As measured, undoped AlN (hexagonal, P63mc) has a band gap of 6.28 eV (0 K). DFT (LDA) gives neutral N_i in 2H-AlN (36-atom supercell) a calculated widest gap near the Fermi level of 2.417 eV and a calculated gap between filled and empty levels of 0.029 eV.
HSE06@PBE gives N_O (site 3 of 6) in Mg3InGaO6 (space group #160) (1 out of 18) (remark: doubtful) a calculated widest gap near the Fermi level of 1.977 eV.
DFT-r2SCAN predicts that In_Cd in Cd2Sn2AsP3 (space group #5) (1 out of 8) has a calculated widest gap near the Fermi level of 0.434 eV and a calculated gap between filled and empty levels of 0.000 eV.
Measurements on W0.5Mo0.5S2 (alloy, P63/mmc) find a band gap of 1.4 eV (photoluminescence at ambient conditions). DFT-PBE predicts that ordered W0.5Mo0.5S2 (space group #164) has a calculated widest gap near the Fermi level of 0.799 eV and a calculated gap between filled and empty levels of 0.799 eV.